Calculated properties

[HISS] BaSrBi10 [C2/m, monoclinic], +2.25% shear, axes [010] and [100] (remark: doubtful: it relaxed to a cell whose proportions differ from the given one's by over 8%): D(E) averaged from about 0.4 eV below to about 0.4 eV above E_F = 0.343 states/eV per atom, energy relative to the unstrained structure = 0.670 meV/atom, shearing stress = 0.278 GPa
[GGA-PBEsol] yavapaiite-type SrGeP2O8 [C2/m, monoclinic]: formation energy = -2.4 eV/atom
[HSE] In2Al5P3Sb4 [R3m, rhombohedral]: average electron effective mass = 0.16 mₑ
[HSEsol] Ca2CuO3 [Immm, orthorhombic] (remark: without LO-TO splitting): highest phonon wavenumber at q = 0 (without LO–TO splitting) = 673 1/cm [expt.: highest zone-centre phonon = 670 cm⁻¹ (powder, FTIR transmission)]